DFT results

BLYP gives the (010) surface plane of Ga3Al2P4Sb [Imm2, No. 44] (slab thickness = 7.9 Å) an EA of 3.7 eV. PBEsol predicts that IrNi5 [Amm2] has a ΔH_f of 0.1 eV/atom. vdW-DF3-opt2 predicts that Ag9Zn2Al [P4/mmm] has an average DOS within approximately ±0.4 eV of the Fermi level of 0.291 states/eV per atom. r2SCAN predicts that the scandium zirconium tin carbide ScZrSnC [P-6m2, No. 187] has an average DOS within approximately ±0.4 eV of the Fermi level of 0.345 states/eV per atom. MS2 predicts that the (0001) surface of Mg3V2O8 [R-3m] (13.7 Å film) (remark: doubtful: it includes the strain energy of another functional's geometry) has a surface energy per unit area of 1.7 J/m2. SCAN+rVV10 gives an Ag dopant on a Pt site (Ag_Pt) (site 2 of 4) in Ti-Pt-Pd compound Ti2Pt9Pd [P4/mmm, No. 123] (1-in-18 replacement) (remark: doubtful: it includes the strain energy of another functional's geometry) an energy of substitution of 1.2 eV. r2SCAN gives a (001)-oriented film of Au-Bi compound AuBi (approximately 12 Å thick) an average DOS within approximately ±0.2 eV of the Fermi level of 0.453 states/eV per atom. r2SCAN predicts that the hafnium zirconium vanadium nitride Hf3Zr2VN6 [P4mm, No. 99] (remark: not the ground state) has a cell parameter a of 3.195 Å and a c lattice constant of 13.53 Å. HISS predicts that a Bi dopant on a Pb site (Bi_Pb) in cesium lead chromium chloride Cs2PbCrCl6 [I4/m, No. 87] (1-in-4 replacement) has a total spin moment m_s of the cell of 17 Bohr magnetons and a largest single-site spin moment (m_max) of 3.744 Bohr magnetons. HISS gives the (100) surface of SnGe [P21] (12.6 Å film, hydrogen-capped) an E_vac − E_VBM of 5.2 eV. r2SCAN gives the (100) surface plane of zirconium platinum silicide ZrPt7Si2 [I4/mmm, No. 139] (slab thickness = 7.9 Å) an average DOS within approximately ±0.2 eV of the Fermi level of 0.408 states/eV per atom. BEEF-vdW gives the La-Au-Li compound La4Au3Li [Pmm2, No. 25] an average DOS within approximately ±0.4 eV of the Fermi level of 1.134 states/eV per atom. r2SCANh predicts that a Pb dopant on an In site (Pb_In) (site 2 of 3) in indium gallium aluminum nitride In3Ga4AlN8 [R3m, No. 160] (1-in-9 replacement) (remark: doubtful) has a computed max. energy gap near E_F of 0.460 eV, a total spin moment m_s of the cell of 0.500 Bohr magnetons and a largest single-site spin moment (m_max) of 0.159 Bohr magnetons. r2SCAN gives a Li dopant on a Ga site (Li_Ga) in wurtzite gallium monophosphide (1-in-18 replacement) a cell parameter a of 3.834 Å, a c lattice constant of 6.364 Å, an average bond length at the dopant site (4 nearest neighbors) of 2.400 Å and a change in average atomic volume of -0.009 %. HSE06 gives the potassium indium oxide KInO2 [P63/mmc, No. 194] a cell parameter a of 3.304 Å, a c lattice constant of 12.24 Å, a volumetric mass density of 5.333 g/cm³, an average distance from each atom to its closest neighbor of 2.341 Å and a minimum interatomic distance of 2.217 Å. r2SCAN predicts that the (100) surface plane of strontium hafnium tin oxide Sr2HfSnO6 [I4/m, No. 87] (slab thickness = 5.7 Å) has an average distance from each atom to its closest neighbor of 2.083 Å, a film thickness measured between the outermost atomic centers of 4.906 Å and a minimum interatomic distance of 1.905 Å. r2SCAN+D3(BJ)-ATM gives a neutral S vacancy (site 1 of 4) in CdZn3S4 [R3m] (32-atom cell, from the pure elements) a ΔE_f of 4.3 eV. HSE03 gives a neutral Sn monovacancy (V_Sn) in tin germanide SnGe11 [R3, No. 146] (calculated in a cell of 48 atoms) an average DOS within approximately ±0.4 eV of the Fermi level of 0.144 states/eV per atom. PBEsol gives the (11-20) surface plane of Ru-Co-Ag compound Ru2CoAg [P3m1, No. 156] (slab thickness = 4.0 Å) an average DOS within approximately ±0.2 eV of the Fermi level of 1.319 states/eV per atom, a degree of spin polarisation around E_F of -19.36 % and a largest single-site spin moment (m_max) of 1.776 Bohr magnetons. HISS gives the (100) surface plane of Pd-Au-Ag compound Pd2Au8Ag [C2/m, No. 12] (slab thickness = 14.0 Å) a computed band gap of 0.0 eV. r2SCAN gives Ra2Sr4NiPdO10 [C2/m, No. 12] (remark: doubtful) an average DOS within approximately ±0.4 eV of the Fermi level of 0.581 states/eV per atom. PBEsol gives a neutral Yb-on-K antisite defect (Yb_K) in CsK2YbP2O8 [P-3m1, No. 164] (28-atom cell, chemical potentials of the pure elements) (remark: doubtful: the result may have an error that comes from the set-up or the analysis) a ΔE_f of -4.3 eV. PBE0 predicts that cubic antiperovskite Ca3SiO has a computed band gap of 1.1 eV. In the lab, Ca3SiO (Pnma) shows a band gap of 0.87 eV (powder, diffuse reflectance). r2SCAN+D3(BJ) predicts that a 2D form of CaMgSbI [R-3m, No. 166] (1L) has a conduction-band effective mass of 0.27 m_e.